Crystal & Symmetry & System & Functional & Volume [Å³ per atom] & lab value \\
\hline
lutetium molybdenum oxide (LuMoO4) & C2/c & - & r²SCAN+rVV10 & 12 & - \\
Ti2NbZn & Fm-3m & no spin & r2SCAN & 16 & - \\
rhombohedral germanium selenide & - & - & r²SCAN+rVV10 & 23 & GeSe (Pnma): volume 22.57 Å³/atom (diffraction) \\
lanthanum bismuth oxide (La4Bi2O) & I4/mmm & - & r²SCAN+rVV10 & 30 & - \\
Zn8Ge8Sb15Te & C2 & - & HSEsol & 28 & - \\
Bi5Ir2O12 & C2/m & - & r2SCAN & 14 & - \\
ScInP2O8 & I-4m2 & - & HSE06 & 11 & - \\
lead yttrium telluride (PbY5Te4) & I4/m & - & r²SCAN+rVV10 & 29 & - \\
CaBi2Nb2O9 & Cmc21 & - & r2SCAN & 13 & - \\
copper aluminum tin oxide (CuAl15Sn8O32) & P1 & - & r2SCAN & 14 & - \\
iron zirconium oxide (Fe3ZrO8) & Immm & - & r2SCAN & 11 & - \\
sodium strontium orthoborate & P21/c & - & r2SCAN & 12 & - \\
barium scandium nitride (Ba3ScN3) & P63/m & - & r2SCAN & 25 & - \\
tin antimonide (SnSb3) & R-3m & - & r²SCAN+rVV10 & 30 & - \\
yttrium cobalt phosphide (YCo6P4) & P-6m2 & - & r2SCAN & 12 & - \\
intermetallic MnCo2Ga3 & P4/mmm & - & r2SCAN & 12 & - \\